First-principles data

| Formula | Symmetry | Case | experiment | Functional | V/N [Å3/atom] |
|---|---|---|---|---|---|
| rhombohedral Y₃AlO₆ | R3, rhombohedral | - | - | PBE | 12.9 |
| ZnSiO3 | Ibam | -2% biaxial strain in the (100) plane | unstrained ZnSiO3 (C2/c): volume 11.05 Å³/atom (diffraction) | PBEsol | 13.4 |